First-principles data

| compound | symmetry | case | experimental value | method | remark | result |
|---|---|---|---|---|---|---|
| As4 Cd4 Cs1 K2 Rb1 | C2/m | uniaxial strain ∥ [001]: -1.2% | - | r2SCAN | - | cell length a 22.65 Å; b 4.574 Å; c-axis length 7.787 Å; ρ 4.578 g cm⁻³; average nearest-neighbor distance ⟨d$_{NN}$⟩ 2.970 Å; shortest Rb–neighbor distance in the first coordination shell 3.817 Å |
| Ga3 N1 P2 | Imm2 | (001)-plane biaxial strain: +0.8% | - | MS-PBEl | - | mean atomic volume 17.3 Å^3/atom |
| Ni4 O8 Si1 Sn1 | F$\bar{4}$3m | - | - | PBEsol+DMFT | - | highest long-lived on-site d-electron moment in the paramagnetic (PM) phase 1.877 μB; max. d-shell μ$_{inst}$ 1.910 μB |
| Cu2 Sc3 Zn1 | P4/mmm | uniaxial strain ∥ [110]: -0.5% | - | PBEsol | without LO-TO splitting | highest phonon wavenumber at q = 0 (without LO–TO splitting) 237 cm-1 |
| Ca3 Cu2 Mg1 | P4/mmm | - | - | HSE06 | - | electronic DOS in a window of about ±0.2 eV centered on the Fermi energy 0.680 states/eV per atom |
| Mo2 Si1 | P$\bar{3}$1m | - | - | HSE06 | - | mean atomic volume 17.3 Å^3/atom |
| Ga1 O4 P1 | I$\bar{4}$ | - | Ga1 O4 P1 (P3121): band gap = 7.1 eV | HSE06 | - | calculated band gap E$_g$ 6.86 eV |
| Mo3 Nb4 Ru1 | Pmmm | - | - | HSE06 | without LO-TO splitting | highest phonon wavenumber at q = 0 (without LO–TO splitting) 263 cm-1 |
| In6 O12 W1 | R$\bar{3}$ | - | - | B3LYP | - | calculated band gap E$_g$ 4.02 eV |
| kotulskite (PdTe) | - | uniaxial strain ∥ [1$\bar{1}$00]: +1.2% | - | r²SCAN+rVV10 | - | electronic DOS in a window of about ±0.2 eV centered on the Fermi energy 0.508 states/eV per atom; Fermi velocity averaged over the Fermi surface 5.805 10⁵ m/s; strain energy per atom 0.498 meV per atom; uniaxial stress σ (positive in tension) 0.659 GPa |
| Ca5 Mg1 S1 Se5 | Cm | - | - | PBEsol | - | bulk modulus 55 GPa |
| rutile CrO$_2$ | P4$_2$/mnm | - | - | PBEsol+U | not the ground state | calculated band gap E$_g$ 0.00 eV |